Calculated properties

Task: estimate the rev-vdW-DF2 result for NaCl-type lanthanum monophosphide.
Answer: volume 27 Å3/atom
Experiment gives it a volume of 27.18 Å³/atom (diffraction).

Task: estimate the PBE+D3 result for Cs2SnP2Se6 (space group P21/c).
Answer: volume 33 Å3/atom
Measurements on it find a volume of 32.97 Å³/atom (293 K, diffraction).

Task: estimate the DFT-LDA result for cochromite (cobalt(II) chromite).
Answer: volume 9 Å3/atom
When it is measured, the volume is 10.34 Å³/atom (diffraction).

Q: What does r2SCAN meta-GGA give for RhSn2 (space group I4/mcm)?
A: The volume is 20 Å3/atom.
In experiments on it, the volume is 19.37 Å³/atom (diffraction).

Task: estimate the r2SCAN meta-GGA result for ZrCl4 (space group P2/c).
Answer: volume 30 Å3/atom
In experiments on it, the volume is 27.82 Å³/atom (diffraction).

Task: estimate the DFT-LDA result for alpha-germanium(II) telluride.
Answer: volume 26 Å3/atom
In experiments on GeTe (Fm-3m), the volume is 26.81 Å³/atom (diffraction).

Task: estimate the HSEsol result for hexagonal V6BaO11 (space group P63/mmc, hexagonal).
Answer: volume 11 Å3/atom

Task: estimate the BLYP result for AlB2-type yttrium diboride.
Answer: volume 12 Å3/atom
In experiments on it, the volume is 12.12 Å³/atom (diffraction).

Task: estimate the PBEsol, at 300 K with vibrations, on the crystal relaxed again in that result for skutterudite cobalt triphosphide.
Answer: volume 14 Å3/atom
Measurements on it find a volume of 14.33 Å³/atom (diffraction).

Q: What does MS2 give for CoBr2 (space group P-3m1)?
A: The volume is 26 Å3/atom.

Task: estimate the GGA-PBE result for weissbergite (thallium antimony disulfide).
Answer: volume 30 Å3/atom
Experimentally, it has a volume of 26.66 Å³/atom (diffraction).

Task: estimate the vdW-DF2 result for EuO (space group Fm-3m).
Answer: volume 17 Å3/atom
Measurements on it find a volume of 17.01 Å³/atom (diffraction).

Q: What does r²SCAN+rVV10 give for NdN (space group Fm-3m)?
A: The volume is 17 Å3/atom.
As measured, it has a volume of 16.58 Å³/atom (diffraction).

Task: estimate the B3LYP result for lanthanum zirconium oxide pyrochlore.
Answer: volume 15 Å3/atom
Experimentally, it has a volume of 14.26 Å³/atom (diffraction).

Q: What does BEEF-vdW give for hexagonal pentatitanium trisilicide?
A: The volume is 15 Å3/atom.
Measurements on it find a volume of 15.57 Å³/atom (diffraction).

Task: estimate the BEEF-vdW result for chalcopyrite silver aluminium diselenide (space group I-42d, tetragonal).
Answer: volume 26 Å3/atom
Measurements on it find a volume of 23.83 Å³/atom (diffraction).